Task: estimate the HSE06 result for PdRhAs (space group No. 129) (+1.6% [100] uniaxial strain, lateral dimensions fixed).
Answer: electronic density of states near the Fermi level (within about 0.2 eV) 0.129 states/eV per atom, strain energy 2.797 meV atom⁻¹ and uniaxial stress (+ tensile, − compressive) 3.591 GPa

Task: estimate the TPSS result for ZnCd7S6Se2 (space group No. 156).
Answer: electron effective mass 0.13 m_0

Task: estimate the PBEsol result for VNbZrN3 (space group No. 44) ((001)-plane biaxial strain: -0.8%).
Answer: largest N–ligand distance in the first coordination shell 2.261 Å and out-of-plane strain normal to (001) 0.830 %

Q: What does HSE12 give for ZnAg2GeSe2Te2 (space group No. 5) (constrained to the Ag2ZnSiSe2Te2 lattice)?
A: The calculated direct gap Eg,dir is 0.920 eV.

When In2Te3 (F-43m) is measured, the volume is 35.18 Å³/atom (diffraction).
Task: estimate the HSE06+D3 result for diindium tritelluride (space group No. 36).
Answer: cell volume per atom 34 A^3/atom

Q: What does SCAN+rVV10 give for ScLiTe2 (space group No. 51) (remark: doubtful: it includes the strain energy of another functional's geometry)?
A: The ΔE vs. P-3m1 order is 68.09 meV atom⁻¹.

As measured, Ca3GeO (Imma) has an optical gap of 0.8 eV (from a Tauc plot for a direct gap, at room temperature, by diffuse reflectance, on a pressed powder).
Q: What does HSE03 give for Ca3GeO (space group No. 74) (under uniaxial strain of +1% in the [100] direction)?
A: The calculated direct gap Eg,dir is 0.453 eV.

Task: estimate the HSEsol result for MoNbC2 (space group No. 187).
Answer: electronic density of states near the Fermi level (within about 0.4 eV) 0.408 states/eV per atom

Task: estimate the HSE06 result for Tl3Pu (space group No. 221) (biaxially strained by +4.5% in the (111) plane, cell otherwise fixed).
Answer: net magnetization 0.0 μB per atom

Task: estimate the r2SCAN result for SnCdZn2O4 (space group No. 44) (remark: doubtful).
Answer: electron effective mass 0.67 m_0

Q: What does r2SCAN give for MgCaRb2As2 (space group No. 115) (remark: doubtful)?
A: The direction-averaged hole mass mh (harmonic mean) is 1.786 m_0.

Q: What does HSE06 give for CdZnHgBeS4 (space group No. 8)?
A: The E_form is -0.7 eV atom⁻¹.